Simulation summary

## CaPb3F8 (Pm-3m)
rSCAN results
remark: doubtful: it includes the strain energy of another functional's geometry
energy relative to the composition-weighted average of CaF2 and PbF2 in their Fm-3m forms: 13.20 meV per atom

## monoclinic Cd2P2O7 (No. 12)
DFT-PBEsol results
compression modulus: 116 GPa

## tetragonal TaGa2Al3 (No. 115)
DFT-HSE06 results
compression modulus: 104 GPa

## BaLaAgS3 (Cmcm), -1.5% uniaxial strain along [001]
vdW-DF-C09 results
volume per atom: 25.1 Å^3/atom

## 2H-WTe2
GW (G0W0 from PBEsol) results
computed bandgap energy: 1.07 eV
measured: WTe2 (1T'): band gap 0.06 eV (monolayer, film, epitaxial, approximate, spin-orbit gap, STS and ARPES)

## hexagonal FeGe (P6/mmm)
MACE-MPA-0 (machine-learned potential) results
volume per atom: 14.2 Å^3/atom
measured: FeGe (P213): volume 12.89 Å³/atom (diffraction)

## CaPd2PAs (I4mm)
DFT-PBEsol results
elastic tensor component C33: 177.8 GPa
elastic tensor component C44: 45.43 GPa
direction-averaged ω_p: 4.986 eV
ω_p (basal plane): 4.422 eV
ω_p ∥ c: 5.955 eV
orientationally averaged ρλ figure of merit: 13.38 10⁻¹⁶ Ω m²

## tetragonal Al2SnSe (No. 122), lattice parameters set to Al2SnTe values
DFT-r2SCAN results
lowest q = 0 optical phonon frequency ν_opt (minus sign if imaginary): 78.95 cm⁻¹

## monoclinic KNa3N4Cl2 (No. 8)
DFT-r2SCAN results
electronic DOS in a window of about ±0.4 eV centered on the Fermi energy: 0.423 states/eV per atom
maximum phonon frequency at Γ (simulation cell): 1919 cm⁻¹
energy relative to the composition-weighted average of K2N2Cl and Na2N2Cl in their C2/m forms: 15.22 meV per atom

## Ti4BN3 (Pm-3m)
PET-MAD-S 1.6 (machine-learned potential) results
remark: without LO-TO splitting
highest Γ-point phonon frequency: 674 cm⁻¹

## tetragonal AgAlSnS4 (No. 82)
DFT-HSE06 results
remark: without LO-TO splitting
highest Γ-point phonon frequency: 450 cm⁻¹

## rhombohedral ordered In0.2Al0.8Sb (No. 160)
DFT-PBEsol results
elastic tensor component C13: 28.14 GPa
elastic tensor component C33: 98.32 GPa
elastic tensor component C44: 23.89 GPa
ν (Hill average): 0.276
H_V (empirical estimate): 4.090 GPa
polycrystalline P-wave velocity: 4.373 km s⁻¹

## Sc2GeSi2 (P4/mbm)
DFT-HSE06 results
remark: doubtful: it includes the strain energy of another functional's geometry
formation enthalpy: -0.61 eV/atom

## orthorhombic Na2TlCl3 (No. 71)
r²SCAN+SOC results
remark: doubtful
directionally averaged hole effective mass (harmonic mean): 0.778 mₑ

## rhombohedral Ga2Se2Te (No. 166)
DFT (LDA) results
lowest q = 0 optical phonon frequency ν_opt (minus sign if imaginary): -29.74 cm⁻¹

## cubic Sr3InO (No. 221)
LDA+U results
volume per atom: 26.2 Å^3/atom

## monoclinic Zr4TiV3As4 (No. 12)
PBEsol+DMFT results
highest long-lived on-site d-electron moment in the paramagnetic (PM) phase: 0.201 μ_B
instantaneous d-shell moment (maximum over sites): 1.830 μ_B
effective mass enhancement: 1.178

## ZrAgInAl (Pmmm)
DFT (LDA) results
volume per atom: 18.3 Å^3/atom

## La2BiO2 (I4/mmm), +1.12% shear strain between [001] and [100]
DFT-PBEsol results
remark: without LO-TO splitting
highest Γ-point phonon frequency: 435 cm⁻¹

## orthorhombic Li2CaCl2Br2 (No. 65)
PBEsol+D3(BJ) results
electron band mass: 0.75 mₑ

## hexagonal Ti4N2AsSb (No. 187)
DFT-HSE06 results
volume per atom: 13.4 Å^3/atom

## rhombohedral TeO3 (No. 167), +0.8% uniaxial strain parallel to [0001]
evGW@r²SCAN results
computed smallest direct gap: 3.971 eV

## CsRb2SbF6 (R3)
PET-MAD-S 1.6 (machine-learned potential) results
compression modulus: 24 GPa

## tetragonal AlB2As3 (No. 119), at 10 GPa
DFT-r2SCAN results
volume per atom: 15.3 Å^3/atom